GGA-PBEsol run on Bi₂Te₃ (bismuth(III) telluride), 2D sheet finished: theoretical smallest direct gap = 1.143 eV
SevenNet-l3i5 (machine-learned potential) run on monoclinic AlSc₆YN₈ (Pm) finished: mean atomic volume = 12 Å3/atom
GGA-PBE run on tetragonal NiMn₄Sb₂ (I4/mcm) finished: net magnetic moment μ = 2.0 μ_B/atom
MACE-MPA-0 (machine-learned potential) run on orthorhombic ScY₃O₆ (Cmc2₁) finished: mean atomic volume = 14 Å3/atom
PBE+D3(BJ) run on hexagonal VCrS₄ (P-6m2) finished: ΔEf = -0.9 eV per atom
GGA-PBE run on cubic BaPbO3 (Pm-3m) finished: calculated density = 7.955 g/cm^3, mean nearest-neighbour (NN) spacing = 2.352 angstrom, length of lattice vector a = 4.343 angstrom, average Pb-site bond length (6 nearest neighbors) = 2.172 angstrom [experiment: density 8.3 g/cm³ (perovskite), a = 4.273 Å (cubic perovskite)]
rigid-ion Morse (force field) run on rhombohedral FeCrO₃ (R3c) finished: bulk modulus B0 = 233 GPa
GGA-PBEsol run on monoclinic Nb₂AsP (Cm), under uniaxial strain of +2% in the [001] direction finished: length of lattice vector a = 11.88 angstrom, b-axis lattice constant = 3.357 angstrom, unit-cell edge length c = 10.33 angstrom, calculated density = 7.370 g/cm^3, mean nearest-neighbour (NN) spacing = 2.544 angstrom, shortest As–neighbor distance in the first coordination shell = 2.590 angstrom
PBE+D4 run on wurtzite InP (P63mc) finished: orientationally averaged effective hole mass (harmonic average) = 0.139 m₀, VRH shear modulus G = 30.79 GPa, Young's modulus (Voigt–Reuss–Hill average) = 79.77 GPa, C11 = 109.4 GPa, C12 = 48.10 GPa [experiment: InP (F-43m): shear modulus 34 GPa, Young's modulus 89 GPa; InP (P63mc): hole mass 0.81 m_e (nanostructure, along c, magneto-photoluminescence up to 29 T)]
GGA-PBE run on rhombohedral SnPbPd₅ (R3m) finished: ΔEf = -0.3 eV per atom
SevenNet-l3i5 (machine-learned potential) run on cubic GeCr₂O₄ (Fd-3m) (remark: not the ground state) finished: mean atomic volume = 12 Å3/atom
GGA-PBE run on monoclinic Ga₂InScO₆ (Cm), +2% (001) biaxial strain finished: electron band mass = 0.25 m₀